DFT results

Q: What does r2SCAN+rVV10 give for Ge2ClF3 [P212121]?
A: The E_f is -1.9 eV per atom.

Task: estimate the G0W0 from r2SCAN (with r2SCAN's spin-orbit coupling added) result for HfGeO4 (hafnium germanate) [I4_1/amd].
Answer: computed direct bandgap Eg,dir (G0W0 with SOC) 6.96 eV and computed difference between the direct and fundamental band gaps (G0W0+SOC) 0.00 eV

Task: estimate the PBE0 result for Ca16BiSi7O31F [P1].
Answer: computed band-gap energy 5.5 eV

Task: estimate the r2SCAN result for BeGe20Si10N40 [Pm].
Answer: mean atomic volume 11 Å3/atom

Q: What does the study of adsorption in HSE06+D4 (starting from r2SCAN's structures) give for a (0001)-oriented surface of Nb2Al2C [P-3m1]?
A: The E_ads(H) from HSE06+D4 is -0.44 eV.

Q: What does PBEsol give for Y5Ru3 [P6_3/mcm]?
A: The E_f is -0.3 eV per atom.

Q: What does r2SCAN give for double perovskite Sr2InTaO6?
A: The E_f is -3.0 eV per atom.

As measured, CaAl2S4 (Fddd) has a band gap of 4.63 eV (single crystal, 300 K, optical energy gap).
Task: estimate the HSE06 result for CaAl2S4 (calcium thioaluminate) [P-3m1].
Answer: computed band-gap energy 2.7 eV

Task: estimate the r2SCAN+U result for brannerite-type magnesium metavanadate.
Answer: crystallographic density Dx 3.66 g/cc and E_compound − E_competing phases 12 meV per atom

Task: estimate the r2SCAN+rVV10 result for Ba2As [R3m] (remark: the magnetic order is undecided).
Answer: total magnetic moment per atom 0.3 μ_B/atom

Experiment gives Mg2Si (Fm-3m) a bulk modulus of 55 GPa.
Task: estimate the r2SCAN result for antifluorite dimagnesium silicide.
Answer: bulk modulus 58 GPa

Q: What does r2SCAN give for a (010)-oriented surface of GeSeF2 [Pna2_1]?
A: The IP is 7.6 eV.

Q: What does RPBE give for a (112)-oriented surface of NdNiGe [I4_1md]?
A: The DFT-RPBE adsorption energy E_ads of C is 2.45 eV.

Q: What does r2SCAN give for Ac4Bi2MgO4 [I4/mmm]?
A: The E_f is -2.6 eV per atom.

Q: What does r2SCAN give for Mg2Ti3N2 [R-3m]?
A: The bulk modulus is 108 GPa.

Task: estimate the r2SCAN result for Lu2O2Te [Amm2].
Answer: total magnetic moment per atom 0.0 μ_B/atom